First-principles data

lead disulfide (PbS2), slab model of the (010) surface, thickness ≈ 10 Å by r2SCAN meta-GGA => E_vac − E_CBM 3.36 eV
AgIn3 in P-6m2, hexagonal, (11-20) face, d_slab = 4.8 Å by AM05 (remark: doubtful: it includes the strain energy of another functional's geometry) => surface energy per unit area 0.57 J m-2
cotunnite-type calcium difluoride, Na-on-Ca substitution (Na_Ca), sublattice concentration 1/8 by r2SCAN meta-GGA => substitution energy E_sub 7.35 eV
PbGeTeO6 in P312, trigonal, (11-20) face, d_slab = 10.2 Å by N12 => calculated smallest direct gap 2.583 eV
HfZr3S6 in C2/m, monoclinic, (0 1 0) face, d_slab = 21.3 Å by HSE06 hybrid DFT (remark: doubtful: it includes the strain energy of another functional's geometry) => surface energy per unit area 0.65 J m-2
RbKNaCuF6 in F-43m, cubic by HSE06 hybrid DFT => calculated band gap E_g 3.61 eV
orange mercury diiodide in I4_1/amd, tetragonal, 2D form, 1L by r2SCAN+rVV10 => ionization potential 6.66 eV
Na2MgAlF7 weberite, O-on-F substitution (O_F) (next to 1 Al), sublattice concentration 1/28 by SevenNet-0 (machine-learned potential) => substitution energy E_sub 4.00 eV
MgBi2O6 in P4_2/mnm, tetragonal, Co-on-Mg substitution (Co_Mg), sublattice concentration 1/4 by r2SCAN0 => calculated largest spacing between adjacent energy levels near the Fermi level 1.297 eV, calculated HOMO-LUMO energy gap ΔE_HL 1.297 eV, net magnetic moment of the simulation cell (spin only) 3 Bohr magnetons, maximum local spin moment 2.739 Bohr magnetons [observed: undoped MgBi2O6 (trirutile, P42/mnm): band gap 1.66 eV (powder, UV-Vis diffuse reflectance)]
lanthanum orthoniobate (LaNbO4) in P2/c, monoclinic, (0 1 0) face, d_slab = 11.3 Å by DFT (PBEsol) => ionization potential 6.79 eV
Au2Ag8Zn in C2/m, monoclinic, (1 1 0) face, d_slab = 7.8 Å by r2SCAN+SOC (remark: doubtful) => average DOS within approximately ±0.2 eV of the Fermi level 0.272 states/eV per atom
La2Pd6Al in P-3m1, (10-10) surface, 19.8 Å film by r2SCAN meta-GGA => surface energy per unit area 1.34 J m-2